At the rev-vdW-DF2 level, Al2TeSeS3 (Cm) (remark: doubtful: the cell and its end members may not have kept one structure) shows an alloy formation enthalpy from the C2/m parent compounds Al2Te2S3 and Al2Se2S3 of -4.151 meV per atom.

According to HISS+SOC, the (100) face of caesium lead bromide (CsPbBr3) (Cmcm) (8.9 Å film) has a valence band maximum below the vacuum level of 6.30 eV. Measurements on CsPbBr3 (perovskite, Pnma) find an ionisation energy of 5.5 eV (film, ultraviolet photoelectron spectroscopy).

According to HSE06, the (10-10) face of InZr2 (P63/mmc) (8.7 Å film) has a computed bandgap energy of 0.00 eV.

At the r2SCAN+rVV10 level, Fe2Al (I4/mmm) shows a total magnetic moment per atom of 1.64 Bohr magnetons per atom.

At the HSE06 level, the (110) face of lanthanum yttrium sulfide (LaYS3) (P21/m) (10.6 Å film) shows a γ_surf of 0.71 J m-2.

At the rev-vdW-DF2 level, a neutral W-on-Te antisite in 2H-WTe2 (P63/mmc) (24-atom cell) shows a computed HOMO-LUMO energy gap ΔEHL of 0.000 eV.

According to HISS, the (100) face of Al2ZnCu2 (Pmmn) (8.1 Å film) (remark: doubtful: it includes the strain energy of another functional's geometry) has a γ_surf of 1.36 J m-2.

According to LDA, PbCa7O4Po4 (I-42m) (remark: doubtful: it includes the strain energy of another functional's geometry) has a formation enthalpy of -2.21 eV atom⁻¹.

According to r2SCAN, neutral platinum on the nickel site in NiPt2Mg (P4/mmm) (32-atom cell) has an electronic density of states near the Fermi level (within about 0.4 eV) of 0.647 states/eV per atom, a spin polarization near EF of -32.48 %, a total spin magnetic moment of the cell of 8.952 μ_B and a highest spin moment of any atom of 0.925 μ_B.

At the r2SCAN level, Au4PdCa5 (P4/mmm) (remark: doubtful) shows an electronic density of states near the Fermi level (within about 0.2 eV) of 0.584 states/eV per atom.

According to HSE06, Ge5C3 (I-42m) has a computed bandgap energy of 0.96 eV.

At the r2SCAN level, Co3Ti (I4/mmm) (remark: doubtful) shows an electronic density of states near the Fermi level (within about 0.4 eV) of 0.843 states/eV per atom, a spin polarization near EF of -64.35 % and a highest spin moment of any atom of 1.579 μ_B.

According to SevenNet-0 (machine-learned potential), the (100) face of Al4Cu2Ir2Ru (I-4m2) (6.1 Å film) has a γ_surf of 0.53 J m-2.

At the HSE06 level, a neutral iridium vacancy (5-fold site) in NiIr3La2P4 (P-4m2) (40-atom cell) shows an electronic density of states near the Fermi level (within about 0.4 eV) of 0.338 states/eV per atom.

At the HSE06 level, CsHIF7 (P-1) shows an atomic volume of 18.1 Å^3/atom. Experiment gives CsHIF7 (P-1) a volume of 16.32 Å³/atom (120 K, diffraction).

According to r2SCAN+SOC, the (100) face of Bi2SnBa2 (P4/mbm) (12.6 Å film) has a work function of 2.78 eV.

At the PBEsol level, AlCr4Nb5 (P4/mmm) shows an atomic volume of 14.8 Å^3/atom.

At the PBEsol level, a fluorine dopant on an oxygen site in La4O (Pm-3m) (12.5% F) (remark: doubtful) shows an electronic density of states near the Fermi level (within about 0.4 eV) of 1.032 states/eV per atom.

According to optB88-vdW, a tungsten dopant on a zirconium site in Zn3Zr (Pm-3m) (1 in 8) (remark: doubtful: it includes the strain energy of another functional's geometry) has a substitution energy E_sub of 1.65 eV.

According to HSE06, a neutral indium vacancy (site 1 of 2) in In3Zr (I4/mmm) (36-atom cell, In-rich) (remark: doubtful: it includes the strain energy of another functional's geometry) has an E_f of 1.99 eV.

At the MACE-MPA-0 (machine-learned potential) level, the (11-20) face of InAuSc (P-6m2) (11.6 Å film) shows a γ_surf of 1.00 J m-2.

At the vdW-DF2 level, NiPdCo5Fe7 (P4mm) (remark: doubtful: it includes the strain energy of another functional's geometry) shows a formation enthalpy of 0.05 eV atom⁻¹.

According to rVV10, the (11-20) surface of LaYSeS (R3m) (16.1 Å film) has an electronic density of states near the Fermi level (within about 0.2 eV) of 0.679 states/eV per atom.

According to PET-OMAD-S (machine-learned potential), Cu3Ti4 (P6/mmm) has an atomic volume of 14.0 Å^3/atom.

At the r2SCAN+rVV10 level, the (100) face of scandium orthotantalate (ScTaO4) (Pmn21) (7.8 Å film) shows a valence band maximum below the vacuum level of 7.71 eV.

At the HSE06 level, a neutral indium vacancy in InCuNi2 (I-4m2) (32-atom cell, from the pure elements) (remark: doubtful: it includes the strain energy of another functional's geometry) shows an E_f of 2.50 eV.

At the PET-OMat-S (machine-learned potential) level, a neutral Sn vacancy in Co3BSn (Pm-3m) (35-atom cell, from the pure elements) shows an E_f of 2.76 eV.

At the HSE06 level, a neutral Se-on-S antisite (site 5 of 5) in Pb5SnS5Se (Pm) (24-atom cell, from the pure elements) (remark: doubtful: it includes the strain energy of another functional's geometry) shows an E_f of -0.09 eV.

According to r2SCAN+rVV10, a sheet of PbGe2Br6 (C2/m) (3 layers) has a nearest-neighbor distance averaged over all atoms of 2.823 Å, a vertical height h between the lowest and highest atoms of 16.27 Å and a mean interlayer distance of 6.377 Å.

At the PBEsol level, Cd3Mg2STe4 (R3m) shows a bulk modulus K of 41 GPa.

According to r2SCAN, a neutral silicon vacancy in FeRuCaSi2 (I-4m2) (25-atom cell) has a spin polarization near EF of -22.08 %, a total spin magnetic moment of the cell of 8.625 μ_B and a highest spin moment of any atom of 2.655 μ_B.

At the LDA level, a thallium dopant on a rubidium site in VCu2RbS4 (Ama2) (1 in 4) (remark: doubtful: it includes the strain energy of another functional's geometry) shows a substitution energy E_sub of 2.24 eV.